[PBEsol] TiW3N4 (No. 44), neutral W monovacancy (site 1 of 2), periodic cell with 32 atoms: density of states within about 0.4 eV of the Fermi level = 0.252 states/eV per atom
[optB86b-vdW] Cd2P3I (No. 15), (010) surface, 13.9 Å thick film (remark: doubtful: it includes the strain energy of another functional's geometry): surface energy = 0.91 J/m2
[r2SCAN] BaIrRhCu (R3m), (11-20) surface, 4.3 Å film: density of states within about 0.2 eV of the Fermi level = 0.501 states/eV per atom, spin polarisation near the Fermi level = -25.01 %, largest spin moment on one atom = 0.653 μB
[BEEF-vdW] GaAlB2P4 (No. 8), (010) surface, 5.2 Å thick film (remark: doubtful: the gap is so narrow that the bands may be crossed or inverted): theoretical band gap = 0.02 eV
[r2SCAN] orthorhombic gadolinium trifluoride, (010) surface, 3.5 Å thick film: surface energy = 0.61 J/m2
[HISS] Li2CdSiS4 (No. 82), vanadium substituting for Si, substitution level 1/4 (remark: doubtful): theoretical widest gap near the Fermi level = 2.717 eV; vs lab value: undoped Li2CdSiS4 (Pmn21): band gap = 3.76 eV
[HSE06] Rh4SiP (No. 166), Cl substituting for P, substitution level 1/4: density of states within about 0.4 eV of the Fermi level = 0.350 states/eV per atom
[HSE06] BeSiSb2 (I-42d), (110) surface, 8.2 Å film: electron affinity = 4.51 eV
[PBEsol] Ca3PbGe2O8 (C2) (remark: doubtful: the cell and its end members may not have kept one structure): energy of mixing from Ca2GeO4 and Pb2GeO4 in the Fddd structure = 7.283 meV/atom
[PBEsol] MgSn4Te5 (No. 166): shear modulus (Hill average) = 26.17 GPa, Young's modulus (Hill average) = 66.31 GPa, elastic constant C11 = 80.89 GPa, elastic constant C12 = 25.43 GPa, elastic constant C13 = 36.41 GPa, elastic constant C33 = 68.22 GPa
[r²SCAN+rVV10] GeBiSbSe4 (Pm): mean electron effective mass = 1.01 m_e
[BEEF-vdW] ZrTi2Sn2Se10, neutral Se vacancy (next to 1 Sn and 2 Ti) in a sheet, 30-atom cell: net spin moment of the cell = 1.992 μB, largest spin moment on one atom = 0.480 μB
[HSE06] AuBiO2 (No. 11), (010) surface, 10.9 Å thick film: theoretical band gap = 2.53 eV
[HSE06] InAl3Sb4 (No. 160), (11-20) surface, 4.4 Å thick film: mean distance to the nearest neighbour = 2.640 Å, distance between the film's outermost nuclei = 3.098 Å, shortest distance between two atoms = 2.611 Å
[r2SCAN] AgCuCdGeSe4 (I-4), Ga substituting for Cd, 1 in 4: lattice constant a = 5.869 Å, lattice constant c = 11.40 Å, mean distance from the doped site to its 4 nearest neighbours = 2.485 Å, change in volume per atom = -0.557 %
[TM] YWN3 (Cmcm), (001) surface, 12.0 Å film: theoretical band gap = 1.65 eV